crystal; space group; method; result; experiment
alpha-cristobalite SiO2; P4_12_12, #92; rigid-ion Morse (force field); cell volume per atom 13.3 Å³/atom; volume 14.36 Å³/atom (301 K, diffraction)
Y2PN2; I4/mmm, #139; PBEsol; electronic DOS in a window of about ±0.2 eV centered on the Fermi energy 0.430 states/eV per atom; -